Computed values

Calculations on zinc-blende GaP (F-43m) with PET-MAD-S 1.6+D3(BJ) (machine-learned potential) yield a cell volume per atom of 19.9 A^3/atom. In experiments on it, the volume is 20.24 Å³/atom (diffraction).
With DFT-PBE, we obtain for Al3NiCoAg (P3m1, no. 156) a cell volume per atom of 13.4 A^3/atom.